Task: estimate the DFT-LDA result for h-boron nitride (P6₃/mmc) (uniaxial ε_[112̄0] = +1.6%, ε_⊥ = 0) (remark: without LO-TO splitting).
Answer: highest-frequency Γ mode without LO–TO splitting 1387 cm^-1
When unstrained BN (hexagonal, AA' stacking, P63/mmc) is measured, the highest zone-centre phonon is 1367 cm⁻¹ (infrared spectroscopy).

Task: estimate the DFT (PBEsol) result for ordered Hg₀.₅Zn₀.₅ (P6̄m2).
Answer: min. optical phonon freq. at Γ (imag. as negative) 76.45 cm^-1

Q: What does r2SCAN meta-GGA give for Nb2Se5 (I4/mmm)?
A: The density of states within about 0.2 eV of the Fermi energy is 0.502 states/eV per atom.

Q: What does DFT (PBE) give for zinc silicon nitride (P3m1)?
A: The effective mass of electrons is 0.21 m₀.

Task: estimate the DFT (PBEsol) result for ordered Sc₀.₆In₀.₂Al₀.₂N (Cm).
Answer: K_0 209 GPa

Task: estimate the PET-OMat-S (machine-learned potential) result for LuTlTe₂ (R3̄m).
Answer: min. optical phonon freq. at Γ (imag. as negative) 37.08 cm^-1

Task: estimate the DFT-LDA result for NiPtCoFe (Pmmm).
Answer: density of states within about 0.2 eV of the Fermi energy 0.771 states/eV per atom, avg. Fermi velocity v_F 3.479 10⁵ m/s, spin polarization around the Fermi energy -29.31 % and largest single-site spin moment (m_max) 2.706 μB

Q: What does DFT-LDA give for hcp potassium (remark: doubtful: it includes the strain energy of another functional's geometry)?
A: The ΔE vs. BCC is -7.21 meV atom⁻¹.

Q: What does DFT (PBEsol) give for magnesium oxide (F4̄3m)?
A: The G_VRH is 46.22 GPa, the Young's modulus E in the Hill approximation is 123.1 GPa, the C11 is 147.9 GPa, the C12 is 108.9 GPa and the C44 is 81.32 GPa.
As measured, MgO (Fm-3m) has a shear modulus of 131 GPa. As measured, MgO (cubic, Fm-3m) has a Young's modulus of 320 GPa.

Q: What does GW (G0W0@PBE) give for ordered Na₀.₅Li₀.₅IrO₂ (P2/m)?
A: The calculated VBM–CBM gap is 2.59 eV.

Task: estimate the PET-OMAD-S (machine-learned potential) result for Sn₂V (Fddd) (uniaxial ε_[010] = +1.6%, ε_⊥ = 0).
Answer: strain energy per atom 2.593 meV atom⁻¹ and uniaxial stress (tension positive) 2.596 GPa

Task: estimate the DFT (PBE) result for titanium monosilicide (Cmmm) (remark: without LO-TO splitting).
Answer: highest-frequency Γ mode without LO–TO splitting 351 cm^-1

Q: What does GFN1-xTB (tight binding) give for Pb5SSe4 (Immm) (+1.2% uniaxial strain along [001])?
A: The strain energy per atom is 0.736 meV atom⁻¹ and the uniaxial stress (tension positive) is 0.759 GPa.

Task: estimate the MACE-MPA-0 (machine-learned potential) result for MoCrO₆ (P4/mmm) (remark: without LO-TO splitting).
Answer: highest-frequency Γ mode without LO–TO splitting 712 cm^-1

Task: estimate the DFT (PBEsol) result for Sn₂In₃Ni₃ (Pmm2).
Answer: average volume per atom 19.7 A^3/atom

Task: estimate the DFT (PBE) result for NiPd₃Ge₂Si₂ (Pm).
Answer: E_form -0.43 eV/atom

Task: estimate the PET-OMat-S+D3(BJ) (machine-learned potential) result for MoSeTe (R3m).
Answer: G_VRH 37.72 GPa, Young's modulus E in the Hill approximation 91.76 GPa, C11 161.8 GPa, C12 37.29 GPa, C13 15.93 GPa and C33 69.98 GPa

Task: estimate the DFT-LDA result for wurtzite aluminum arsenide (P6₃mc) (lattice fixed to that of GaAs).
Answer: K_0 80 GPa
When unstrained AlAs (zincblende, F-43m) is measured, the bulk modulus is 77 GPa.

Q: What does DFT (PBE) give for a freestanding sheet of NbInS₃ (isotropic in-plane strain of +1.5%) (remark: doubtful)?
A: The density of states within about 0.2 eV of the Fermi energy is 0.380 states/eV per atom.

Task: estimate the DFT (PBEsol) result for CoPdGe2 (P21) (-3% biaxial strain in the (001) plane).
Answer: a 4.617 Å, cell length b 4.584 Å, c lattice constant 5.226 Å, ρ 9.328 g/cc, average nearest-neighbour interatomic distance 2.386 Å and shortest Pd nearest-neighbour distance 2.459 Å

Q: What does EAM (force field) give for Fe2CoPt (Cmcm)?
A: The G_VRH is 82.90 GPa and the Young's modulus E in the Hill approximation is 223.1 GPa.

Task: estimate the PBE+D3(BJ) result for SnZrTe₄ (P3̄m1).
Answer: C33 45.74 GPa and C44 7.98 GPa

Q: What does DFT (PBE) give for CoNiGeSi (P21) (+2.4% uniaxial strain along [100])?
A: The density of states within about 0.2 eV of the Fermi energy is 0.483 states/eV per atom, the strain energy per atom is 3.210 meV atom⁻¹ and the uniaxial stress (tension positive) is 3.430 GPa.

Q: What does PBE0@PBE give for a freestanding sheet of tin disulfide?
A: The calculated VBM–CBM gap is 3.16 eV.